Q: What does PET-OMat-S (machine-learned potential) give for IrNi₂PtSi₄ (Pm)?
A: The volume per atom is 13.5 Å³/atom.

Q: What does DFT (PBEsol) give for Ga₂InN₆Sc₃ (C2/c)?
A: The formation energy is -1.02 eV/atom.

Q: What does GW (G₀W₀@PBE) give for rock-salt cadmium monosulfide (Fm3̄m)?
A: The calculated minimum direct band gap is 2.652 eV.
As measured, CdS (P63mc) has a band gap of 2.4 eV (bulk).

Task: estimate the DFT (PBEsol) result for tetragonal diplatinum silicide.
Answer: volume per atom 15.3 Å³/atom
Experimentally, it has a volume of 15.49 Å³/atom (diffraction).

Q: What does DFT (r2SCAN) give for rhombohedral perovskite AlBiO₃?
A: The lattice parameter along the a axis is 5.369 Å, the c is 13.32 Å, the ρ_calc is 8.504 g/cm3 and the mean nearest-neighbour distance is 1.961 Å.
Measurements on it find a = 5.375, c = 13.391 Å (powder) and a density of 8.201 g/cm³ (perovskite, from unit-cell volume).

Task: estimate the DFT (PBEsol) result for rock-salt hafnium(IV) carbide (Fm3̄m) (under an applied pressure of 15 GPa).
Answer: lattice parameter along the a axis 4.525 Å, ρ_calc 13.66 g/cm3, mean nearest-neighbour distance 2.262 Å, shortest C–neighbor distance in the first coordination shell 2.262 Å, longest C–neighbour distance in the first coordination sphere 2.262 Å and volumetric strain -5.154 %
In the lab, HfC (Fm-3m) at ambient pressure shows a = 4.64 Å (powder, X-ray diffraction) and a density of 12.6 g/cm³ (298 K).

Task: estimate the r²SCAN+rVV10 result for Al₂FeMnSn₂ (P4̄m2) (under biaxial strain of -3.6% in the (001) plane, other dimensions fixed).
Answer: magnetic moment per atom 0.58 μB per atom

Task: estimate the DFT (LDA) result for platinum disulphide (P3̄m1).
Answer: volume per atom 16.4 Å³/atom
In experiments on PtS2 (P-3m1), the volume is 18.26 Å³/atom (diffraction).

Q: What does DFT (PBE) give for Al₂Ni₉Pd (P4/mmm)?
A: The magnetic moment per atom is 0.23 μB per atom.

Task: estimate the MACE-MPA-0 (machine-learned potential) result for tetragonal barium metatitanate.
Answer: relative total energy (Pm3̄m phase taken as zero) -9.32 meV/atom

Q: What does GFN1-xTB (tight binding) give for AsGa₃P₂ (Cm) (Cm ordering)?
A: The volume per atom is 22.9 Å³/atom.

Q: What does DFT (PBE) give for Cu₂FeSSe₂ (P3m1)?
A: The calculated band-gap energy is 0.00 eV.

Q: What does TPSS give for HgS₅TeZn₅ (P3m1)?
A: The calculated band-gap energy is 0.00 eV.

Task: estimate the GW (G₀W₀@PBE) result for ordered In₀.₂₅Ga₀.₇₅N (P4̄m2).
Answer: calculated band-gap energy 1.61 eV
In the lab, In0.25Ga0.75N (alloy, wurtzite, P63mc) shows a band gap of 2.71 eV (film, spectroscopic ellipsometry).

Task: estimate the PET-OMat-S (machine-learned potential) result for CGePb₂ (P3m1) (remark: without LO-TO splitting).
Answer: ω_max(Γ) 404 cm⁻¹

Task: estimate the DFT (LDA) result for GeIn₂MgO₆ (P6̄m2).
Answer: lattice parameter along the a axis 3.405 Å, c 11.46 Å, ρ_calc 6.096 g/cm3, mean nearest-neighbour distance 1.941 Å, shortest O–neighbor distance in the first coordination shell 1.767 Å and longest O–neighbour distance in the first coordination sphere 2.067 Å